| compound | symmetry | case | method | mean atomic volume [Å³/atom] | measured |
|---|---|---|---|---|---|
| In2GaAl2N5 | R3m | - | r2SCAN+D3(BJ)-ATM | 13 | - |
| Tl$_{2}$LaRbBr$_{6}$ | R3 | - | DFT-r2SCAN | 42 | - |
| Ga$_{2}$CuAgSeSTe$_{2}$ | P1 | - | HISS | 25 | - |
| Pd2Pt3Ag4 | Fmm2 | - | SG4 | 15 | - |
| ScIn2AlN4 | I-4 | - | DFT-r2SCAN | 14 | - |
| AlCuNiHf | Imm2 | - | DFT-r2SCAN | 14 | - |
| Au$_{3}$Sr$_{2}$Ge | R-3m | (0001)-plane biaxial strain: +1.5% | HISS | 23 | - |
| zinc-blende indium nitride | - | -1% axial strain in the [110] direction | PET-MAD-S 1.6 (machine-learned potential) | 16 | unstrained InN (P63mc): volume 15.39 Å³/atom (diffraction) |
| Fe | Fm-3m | - | PET-OMAD-S (machine-learned potential) | 10 | volume 11.58 Å³/atom (diffraction) |
| Cu$_{3}$InY$_{2}$O$_{6}$ | C2/m | - | DFT-r2SCAN | 15 | - |
| ordered In$_{0.5}$Ga$_{0.5}$P$_{0.5}$Sb$_{0.5}$ | R3m | +2.4% axial strain in the [0001] direction | PET-OMat-S (machine-learned potential) | 29 | - |
| YOCl | R-3m | - | rVV10 | 20 | YOCl (P4/nmm): volume 16.75 Å³/atom (diffraction) |
| molybdenum monocarbide | Cmcm | - | PET-MAD-S 1.6 (machine-learned potential) | 11 | - |
| wurtzite cadmium oxide | - | +2% axial strain in the [1-100] direction | vdW-DF | 18 | unstrained CdO (Fm-3m): volume 12.94 Å³/atom (diffraction) |
| ordered GaTe$_{0.5}$S$_{0.5}$ | P6$_{3}$mc | - | r2SCAN+D4 | 26 | - |
| Cr4Ru | I4/m | -1% biaxial strain in the (001) plane | DFT-r2SCAN | 12 | - |
| MgCaSb | I4/mmm | - | DFT-r2SCAN | 27 | - |
| calcium thioaluminate | Cccm | - | DFT-r2SCAN | 22 | - |
| TaYN$_{2}$ | P6$_{3}$/mmc | - | r2SCAN+SOC | 12 | - |
| germanium carbide | Iba2 | - | PET-OMAD-S (machine-learned potential) | 11 | - |
| GaHf$_{2}$Si$_{3}$ | R-3m | - | PET-OMAD-S (machine-learned potential) | 15 | - |
| Os$_{2}$SrO$_{6}$ | P-31m | (0001)-plane biaxial strain: +1.5% | DFT-HSE06 | 14 | - |
| RuNb$_{2}$ | P-3m1 | 4 GPa | HISS | 16 | - |
| YZnIn2 | C2/m | - | DFT-HSE06 | 23 | - |